Crystal & Space group & Case & Method & Remark & Maximum zone-center phonon frequency (no LO-TO splitting) [1/cm] & experiment \\
\hline
orthorhombic AgCNS & - & (001) plane strained biaxially by -3%, remaining dimensions unchanged & r²SCAN & without LO-TO splitting & 2182 & unstrained AgCNS (C2/c): highest zone-centre phonon 2150 cm⁻¹ (powder, Raman) \\
Mg$_{2}$Zr$_{2}$Al & I4/mmm & - & GGA-PBEsol & without LO-TO splitting & 315 & - \\
TiSnPtS6 & P3m1 & +1.8% shear strain between [1-100] and [11-20] & PET-MAD-S 1.6+D3(BJ) (machine-learned potential) & without LO-TO splitting & 384 & - \\
TiIr$_{2}$Ga & Fm-3m & at the lattice parameters of MnIr$_{2}$Ga & GGA-PBEsol & without LO-TO splitting & 258 & - \\
ZrPtNi$_{4}$ & F-43m & P = 5 GPa & r²SCAN & without LO-TO splitting & 393 & - \\
ZnGa$_{2}$SiAs$_{4}$ & I-42m & (100) plane strained biaxially by +2%, remaining dimensions unchanged & r²SCAN & without LO-TO splitting & 366 & - \\
KAg3ZrSe4 & P-43m & +1.6% uniaxial strain along [110] & GGA-PBEsol & without LO-TO splitting & 289 & - \\
Ru$_{2}$RhAg & Pmmm & - & PET-OMAD-S (machine-learned potential) & without LO-TO splitting & 228 & - \\
Mo$_{3}$Ru$_{2}$Ni & P-6m2 & - & r²SCAN & without LO-TO splitting & 248 & - \\
TiCu$_{4}$Al & F-43m & - & GGA-PBEsol & without LO-TO splitting & 382 & - \\
MgScIrNi & F-43m & - & r²SCAN & without LO-TO splitting & 316 & - \\
Ta$_{5}$Pt & Cmmm & at the lattice parameters of V$_{5}$Pt & r²SCAN & without LO-TO splitting & 277 & - \\
ordered Rb$_{0.75}$K$_{0.25}$I$_{2}$ & Cm & - & r²SCAN & without LO-TO splitting & 151 & - \\
Rb$_{2}$K$_{2}$CdBi$_{2}$ & R-3m & - & GGA-PBEsol & without LO-TO splitting & 191 & - \\
SrCuP & P63/mmc & - & r²SCAN & without LO-TO splitting & 263 & - \\
PdAuAgIn & I-4m2 & - & HSE & without LO-TO splitting & 159 & - \\